A neutral Ti antisite on the Pb site (Ti_Pb) in Pb2TiNbO6 (P4/mmm) (30-atom cell) was studied in GGA-PBEsol (remark: doubtful), where its largest on-site spin moment equals 0.570 Bohr magnetons.
A free-standing 2D crystal of CrCo3S4Br4 was studied in r2SCAN meta-GGA, where its largest on-site spin moment equals 2.936 Bohr magnetons.
NiAs-type CrTe (P63/mmc) was studied in HSEsol, where its largest on-site spin moment equals 4.001 Bohr magnetons. Experiment gives CrTe (P63/mmc) an ordered moment of 2.45 μB (NiAs type, for Cr).
Within HSEsol, a free-standing 2D crystal of Mn2SbPSe6 is found to have a largest on-site spin moment of 4.219 Bohr magnetons.
a VNbN2(11-20) slab (P-6m2) (8.5 Å film) was studied in GGA-PBEsol (remark: doubtful), where its largest on-site spin moment equals 0.646 Bohr magnetons.
A neutral Hf vacancy (V_Hf) (site 1 of 2) in Hf2TiGeO8 (Cm) (36-atom cell) was studied in GGA-PBE, where its largest on-site spin moment equals 0.465 Bohr magnetons.
cubic double perovskite Ba2MgReO6 was studied in GGA-PBE, where its largest on-site spin moment equals 0.696 Bohr magnetons.
Within PBE+rVV10L+U, a sheet of CrBr3 is found to have a largest on-site spin moment of 3.075 Bohr magnetons.
Within HSE03, CrTiHfN3 (Imm2) is found to have a largest on-site spin moment of 3.041 Bohr magnetons.
Cs2CuF6 (Fm-3m) was studied in r2SCAN meta-GGA, where its largest on-site spin moment equals 0.572 Bohr magnetons.
Within r2SCAN+rVV10, CoC2N2S2 (C2/m) is found to have a largest on-site spin moment of 2.277 Bohr magnetons. Experimentally, CoC2N2S2 (C2/m) has an ordered moment of 3.018 μB (for Co, 1.5 K, powder neutron diffraction).
Within r2SCAN meta-GGA, a neutral Al vacancy (V_Al) (site 3 of 3) in GaAlN2 (Cm) (24-atom cell) is found to have a largest on-site spin moment of 0.273 Bohr magnetons.
A neutral As vacancy (V_As) (site 4 of 5) in Ga4AlAs5 (R3m) (40-atom cell) was studied in PBE+D3(BJ), where its largest on-site spin moment equals 0.174 Bohr magnetons.
A free-standing 2D crystal of CrPS4 (C2/m) (2 layers) was studied in DFT-LDA, where its largest on-site spin moment equals 3.114 Bohr magnetons.
Within rev-vdW-DF2, CdMnCl4 (P2/m) is found to have a largest on-site spin moment of 4.436 Bohr magnetons.
Within GGA-PBE, a slab model of the (001) surface of MgMnGe (about 13 Å thick, with Ga for the outermost Mg) is found to have a largest on-site spin moment of 2.236 Bohr magnetons.
VO2 (Pnma) was studied in LDA+U, where its largest on-site spin moment equals 1.068 Bohr magnetons.
Within SCAN, Li3FeF6 (P-31m) is found to have a largest on-site spin moment of 4.243 Bohr magnetons.
Within LDA+U, MnRh2O4 (Fd-3m) is found to have a largest on-site spin moment of 4.532 Bohr magnetons.
Within HSE06 hybrid DFT, brunogeierite (GeFe2O4) is found to have a largest on-site spin moment of 3.494 Bohr magnetons. Experimentally, it has an ordered moment of 4.05 μB (for Fe, the largest amplitude of a modulated moment, at 1.8 K, by neutron diffraction, on a powder).
A neutral Cd vacancy (V_Cd) in CdZnSeTe (R3m) (28-atom cell) was studied in PBE+D4, where its largest on-site spin moment equals 0.000 Bohr magnetons.
Within MS2, MnSeO3 (Pnma) (remark: not the ground state) is found to have a largest on-site spin moment of 4.541 Bohr magnetons. When it is measured, the ordered moment is 4.64 μB (for Mn, 2.6 K, neutron powder diffraction).
A neutral Ga vacancy (site 1 of 5) in Ga5AlSb6 (P3m1) (36-atom cell) was studied in r2SCAN meta-GGA, where its largest on-site spin moment equals 0.123 Bohr magnetons.
In-site W (W_In) in Sc2InAlO6 (R3) (1 in 4) was studied in GGA-PBE (remark: doubtful), where its largest on-site spin moment equals 1.935 Bohr magnetons.